Calculations on FeNi$_2$Si (space group No. 225) (lattice parameters set to Ru$_2$FeSi values) with GGA-PBE (remark: without LO-TO splitting) yield a highest phonon wavenumber at q = 0 (without LO–TO splitting) of 192 1/cm.
Measurements on ClCs (Pm-3m) find a highest zone-centre phonon of 101 cm⁻¹ (film, far-infrared transmission). Calculations on ClCs (space group No. 221) (-4.5% equibiaxial strain in (110), other strain components zero) with GGA-PBE (remark: without LO-TO splitting) yield a highest phonon wavenumber at q = 0 (without LO–TO splitting) of 115 1/cm.
With LDA, we obtain for Al$_2$NP (space group No. 160) (+0.5% uniaxial deformation along [1-100]) (remark: without LO-TO splitting) a highest phonon wavenumber at q = 0 (without LO–TO splitting) of 650 1/cm.
As measured, MoNa2O4 (Fd-3m) has a highest zone-centre phonon of 888 cm⁻¹ (cubic spinel, powder, 300 K, Raman spectroscopy). Calculations on spinel MoNa$_2$O$_4$ with GGA-PBEsol (remark: without LO-TO splitting) yield a highest phonon wavenumber at q = 0 (without LO–TO splitting) of 891 1/cm.
With SevenNet-0 (machine-learned potential), we obtain for BiFe$_2$LaO$_6$ (space group No. 146) (remark: without LO-TO splitting) a highest phonon wavenumber at q = 0 (without LO–TO splitting) of 600 1/cm.
With PET-OMat-S (machine-learned potential), we obtain for Mg$_4$N$_4$V (space group No. 215) (remark: without LO-TO splitting) a highest phonon wavenumber at q = 0 (without LO–TO splitting) of 591 1/cm.
Calculations on Co$_5$Ge$_4$Ni$_3$ (space group No. 25) with SevenNet-l3i5 (machine-learned potential) (remark: doubtful: it relaxed to a cell whose proportions differ from the given one's by over 8%; without LO-TO splitting) yield a highest phonon wavenumber at q = 0 (without LO–TO splitting) of 302 1/cm.
With MACE-MPA-0 (machine-learned potential), we obtain for B2 MgY (space group Pm-3m) (remark: without LO-TO splitting) a highest phonon wavenumber at q = 0 (without LO–TO splitting) of 209 1/cm.
Calculations on a 2D slab of NbSe$_2$ (in-plane strain: +0.5%, biaxial) with PET-OMat-S (machine-learned potential) (remark: without LO-TO splitting) yield a highest phonon wavenumber at q = 0 (without LO–TO splitting) of 278 1/cm.
Calculations on ordered Zr$_{0.5}$Hf$_{0.5}$O$_2$ (space group No. 115) with PET-MAD-S 1.6 (machine-learned potential) (remark: without LO-TO splitting) yield a highest phonon wavenumber at q = 0 (without LO–TO splitting) of 667 1/cm.
With PET-MAD-S 1.6 (machine-learned potential), we obtain for a sheet of HfS2 (remark: without LO-TO splitting) a highest phonon wavenumber at q = 0 (without LO–TO splitting) of 317 1/cm.
Calculations on HfHg$_2$ (space group No. 227) with r²SCAN (remark: without LO-TO splitting) yield a highest phonon wavenumber at q = 0 (without LO–TO splitting) of 214 1/cm.
With GGA-PBEsol, we obtain for Be$_3$Ga (space group No. 187) (remark: without LO-TO splitting) a highest phonon wavenumber at q = 0 (without LO–TO splitting) of 568 1/cm.
Calculations on In2PAs (space group P-4m2) (+6.75% shear strain between [001] and [100]) with SevenNet-l3i5+D3(BJ) (machine-learned potential) (remark: without LO-TO splitting) yield a highest phonon wavenumber at q = 0 (without LO–TO splitting) of 322 1/cm.
Calculations on hcp Y (space group P63/mmc) with GGA-PBEsol (remark: without LO-TO splitting) yield a highest phonon wavenumber at q = 0 (without LO–TO splitting) of 157 1/cm.
With PET-OMAD-S (machine-learned potential), we obtain for Cu$_2$MgN$_2$ (space group No. 164) (remark: without LO-TO splitting) a highest phonon wavenumber at q = 0 (without LO–TO splitting) of 451 1/cm.
With rVV10, we obtain for O$_2$SnZn (space group No. 99) (remark: without LO-TO splitting) a highest phonon wavenumber at q = 0 (without LO–TO splitting) of 500 1/cm.
Calculations on Al$_2$CaO$_6$Ti (space group No. 123) with MACE-MPA-0 (machine-learned potential) (remark: without LO-TO splitting) yield a highest phonon wavenumber at q = 0 (without LO–TO splitting) of 871 1/cm.
Calculations on Co$_3$Pd (space group No. 221) with GGA-PBE (remark: without LO-TO splitting) yield a highest phonon wavenumber at q = 0 (without LO–TO splitting) of 229 1/cm.
With MACE-MPA-0 (machine-learned potential), we obtain for HgCuC2O6 (space group R-3) (remark: without LO-TO splitting) a highest phonon wavenumber at q = 0 (without LO–TO splitting) of 1305 1/cm.
Calculations on CrMo$_3$N$_2$ (space group No. 12) with PET-OMat-S (machine-learned potential) (remark: without LO-TO splitting) yield a highest phonon wavenumber at q = 0 (without LO–TO splitting) of 614 1/cm.
Calculations on Au$_5$Ba (space group No. 191) with MACE-MPA-0 (machine-learned potential) (remark: without LO-TO splitting) yield a highest phonon wavenumber at q = 0 (without LO–TO splitting) of 143 1/cm.
Calculations on Hg$_2$S$_3$Sn (space group No. 164) with GGA-PBEsol (remark: without LO-TO splitting) yield a highest phonon wavenumber at q = 0 (without LO–TO splitting) of 207 1/cm.
Calculations on ordered W$_{0.5}$Mo$_{0.5}$Te$_2$ (space group No. 187) (+0.8% uniaxial deformation along [1-100]) with rVV10 (remark: without LO-TO splitting) yield a highest phonon wavenumber at q = 0 (without LO–TO splitting) of 271 1/cm.